DFT results

Q: What does r2SCAN give for a copper-on-vanadium substitution in cubic Ir3V (Pm-3m, #221) (1 in 8)?
A: The a-axis lattice constant is 3.808 Å, the avg. dopant–NN distance (12 neighbors) is 2.718 Å and the ΔV/V (per-atom volumes) is -0.111 %.

Task: estimate the LDA result for tetragonal NbYSi (I4/mmm, #139) (remark: doubtful: it includes the strain energy of another functional's geometry).
Answer: formation enthalpy -0.64 eV per atom

Experimentally, Li2WO4 (R-3) has a = 14.376, c = 9.616 Å (powder X-ray diffraction).
Task: estimate the r2SCAN result for phenacite-type lithium tungstate.
Answer: a-axis lattice constant 14.34 Å, unit cell dimension c 9.555 Å, crystallographic density Dx 4.600 g cm⁻³, mean NN distance 1.824 Å and average distance d_avg from Li to the 4 nearest atoms 1.955 Å

Q: What does r2SCAN give for the neutral arsenic vacancy in rhombohedral BaNa4As2 (R-3m, #166) (28-atom cell, from the pure elements)?
A: The E_f is 3.71 eV.